As3HfLaMg (P21/m)
functional: PET-MAD-S 1.6 (machine-learned potential)
bulk modulus: 65 GPa

CuOZn3 (Pm-3m), in the unit cell of Ni3CuO
functional: DFT (PBEsol)
density of states within about 0.2 eV of the Fermi level: 0.229 states/eV per atom
shear modulus (Hill average): 61.36 GPa
Young's modulus (Hill average): 173.0 GPa
elastic constant C11: 445.6 GPa
elastic constant C12: 256.4 GPa
elastic constant C44: 45.60 GPa

Re2S3Te5Ti2 (P3m1)
functional: hybrid DFT (HSE06)
theoretical band gap: 0.00 eV

Co3Rh5 (P4/mmm)
functional: PET-OMat-S (machine-learned potential)
shear modulus (Hill average): 119.4 GPa
Young's modulus (Hill average): 269.4 GPa
elastic constant C11: 295.2 GPa
elastic constant C12: -18.78 GPa
elastic constant C13: 76.24 GPa
elastic constant C33: 229.3 GPa

ZrCo7 (Fm-3m), on the lattice of ZrIr7
functional: DFT (r2SCAN)
mean distance to the nearest neighbour: 2.760 Å
mean distance from the Co site to its 12 nearest neighbours: 2.760 Å

MgCdTe2 (Amm2), +1% uniaxial strain along [010]
functional: DFT (r2SCAN)
theoretical smallest direct gap: 1.838 eV

CoIr2Mo (Cmcm), (001) biaxial strain, ε = -0.75%
functional: PET-OMAD-S (machine-learned potential)
energy relative to the unstrained cell: 3.082 meV/atom
mean in-plane stress, positive in tension: -5.011 GPa

VC (P-6m2)
functional: DFT (PBEsol)
volume: 9.0 Å³/atom
experiment: VC (Fm-3m): volume 9.14 Å³/atom (diffraction)

Al4CoCu4Ni (Cm)
functional: vdW-DF3-opt1
density of states within about 0.2 eV of the Fermi level: 0.531 states/eV per atom

NbRh8 (I4/mmm)
functional: OFR2
formation energy: -0.22 eV/atom

HfPtSe6Sn (R3), pressurized to 3 GPa
functional: DFT-LDA
theoretical smallest direct gap: 0.860 eV

PtRu7 (P-6m2)
functional: MACE-MPA-0 (machine-learned potential)
remark: without LO-TO splitting
highest zone-center phonon: 223 cm-1